DFT results

Within LDA, Ge2Sn4Se5Te [P3m1] (-0.5% biaxial strain in the (11-20) plane) is found to have a computed band gap of 0.28 eV.

Within r2SCAN+rVV10, Sn4S2TeSe [Pm] is found to have a computed band gap of 0.66 eV.

Within HLE16, Ba2CaB2Se4S2 [P-1] is found to have a computed band gap of 2.51 eV.

Within HSEsol, WMoGeSi3 [Amm2] is found to have a computed band gap of 0.00 eV.

Within LDA, HfTiMoCo [P4mm] (on the lattice of HfTiMoPt) is found to have a computed band gap of 0.00 eV.

Hg3Se2Te [P3m1] was studied in r2SCAN+SOC, where its computed band gap equals 0.00 eV.

Al5PAsSb3 [Imm2] was studied in HSE06, where its computed band gap equals 1.60 eV.

NbSnSSe3 [P3m1] was studied in r2SCAN+SOC, where its computed band gap equals 0.00 eV.

Within LDA, InGaSSe [Cm] (-1.5% biaxial strain in the (001) plane) is found to have a computed band gap of 1.21 eV.

Zr2InSn [P4/mmm] was studied in HSE06, where its computed band gap equals 0.00 eV.

Within AM05+SOC, K2Ag4BiAs [Pmm2] is found to have a computed band gap of 0.00 eV.

K2WO2F4 [C2/m] was studied in PBEsol, where its computed band gap equals 2.50 eV.

Within HSEsol, Al2B3N5 [I-4m2] (+2% biaxial strain in the (100) plane) is found to have a computed band gap of 3.52 eV.

Cs2KOCl [P4/mmm] was studied in r2SCAN+D4, where its computed band gap equals 0.84 eV.

Experimentally, unstrained Ga5PAs4 (alloy, F-43m) has a band gap of 1.62 eV (300 K). Ga5PAs4 [I-4m2] (-1.6% biaxial strain in the (001) plane) was studied in SCAN, where its computed band gap equals 0.95 eV.

CaLaPTe [R3m] was studied in r2SCAN, where its computed band gap equals 1.15 eV.